Simulation summary

| Formula | Symmetry | measured | Theory | Calculated band gap [eV] |
|---|---|---|---|---|
| A15 Nb3Ga | - | band gap = 0 eV (A15, a metal, no gap) | r²SCAN | 0.0 |
| Ca2BiCl | R-3m | - | r2SCANh | 1.3 |
| KLiS | P4/nmm | - | r²SCAN | 3.7 |
| Tl2HgSiSe4 | I-42m | - | HSE | 1.3 |
| Rb2TeO3 | C2/m | - | HSE | 4.8 |
| Ba2SbI | R-3m | - | HSE | 1.5 |
| LiTaF6 | Fm-3m | - | GGA-PBEsol | 6.3 |
| Cu2MgSiS4 | Pmn21 | band gap = 3.2 eV (powder, UV/Vis/NIR diffuse reflectance) | HSE | 3.1 |